Simulation summary

crystal; symmetry; case; theory; remark; volume per atom [A^3/atom]; expt.
MgTi2Cr; P4/mmm; -; LAK; -; 17.2; -
Hf2TaIn; P4/mmm; -; DFT-HSE06; -; 21.0; -
ordered Cs0.5Na0.5S; Imm2; -; DFT-PBEsol; -; 35.4; -
β-titanium tribromide; -; -; rVV10; -; 27.9; TiBr3 (R-3): volume 28.21 Å³/atom (diffraction)
Ba2Zn; C2/m; -; DFT-HSE06; -; 44.6; -
CaCo3ZnAl; P2/m; -; DFT-r2SCAN; -; 15.2; -
boron arsenate; F-43m; -; MS0; -; 15.4; BAsO4 (P3121): volume 10.25 Å³/atom (diffraction)
Zn2Ni3In; R-3m; -; PET-OMat-S (machine-learned potential); -; 14.6; -
ScSbSe; P4/nmm; [001] axis strained uniaxially by +4.5%; r²SCAN+SOC; -; 25.2; -
Cs2NaAsF6; Fm-3m; -; DFT-PBEsol; -; 17.3; -
TiNi5; Cmmm; -; MEAM (force field); -; 11.6; -
Sc2CuSi2; P4/mbm; -; SCAN; -; 16.4; -
SrCd2P2; P-3m1; -; vdW-DF-cx; -; 23.5; -
ordered GaP0.6As0.4; C2; -; DFT-PBEsol; -; 21.1; -
Mg5InZn; P4/mmm; -; SCAN+rVV10; -; 21.6; -
BaAgIn2Ge; Imm2; -; DFT-r2SCAN; doubtful: it relaxed to a cell whose proportions differ from the given one's by over 8%; 26.3; -